DFT results

According to PBE0, MoF5 in C2/m (remark: it relaxed far from the starting structure) has a mean atomic volume of 19.3 Å³ per atom. In experiments on MoF5 (C2/m), the volume is 14.65 Å³/atom (diffraction).
According to optB86b-vdW, MnP-type chromium arsenide has a mean atomic volume of 15.1 Å³ per atom. Measurements on it find a volume of 15.57 Å³/atom (diffraction).
According to vdW-DF-cx, orthorhombic silver niobate in Pbcm has a mean atomic volume of 12.1 Å³ per atom. As measured, it has a volume of 12.15 Å³/atom (292 K, diffraction).
According to RPBE, BaNd2ZnO5 in I4/mcm has a mean atomic volume of 15.5 Å³ per atom. In the lab, it shows a volume of 14.72 Å³/atom (diffraction).
At the HSEsol level, monoclinic Mg$_{7}$Si$_{4}$O$_{16}$H$_{2}$ in C2 shows a mean atomic volume of 9.1 Å³ per atom. When Mg7Si4O16H2 (Pmma) is measured, the volume is 9.28 Å³/atom (diffraction).
According to r²SCAN+rVV10, cubic lead in Fm$\bar{3}$m has a mean atomic volume of 30.5 Å³ per atom. Experiment gives it a volume of 30.33 Å³/atom (diffraction).
According to RPBE, B20 MnSi in P213 has a mean atomic volume of 11.7 Å³ per atom. Experiment gives MnSi (P213) a volume of 11.82 Å³/atom (diffraction).
At the PBEsol level, Ag5IO6 in R-3c shows a mean atomic volume of 13.3 Å³ per atom. Measurements on it find a volume of 13.63 Å³/atom (diffraction).